Computed values

Crystal  Space group  Functional  Cell volume per atom [Å3/atom]  measured
Al2Se3  Imm2  GGA-PBEsol  24.6  Al2Se3 (Cc): volume 24.63 Å³/atom (diffraction)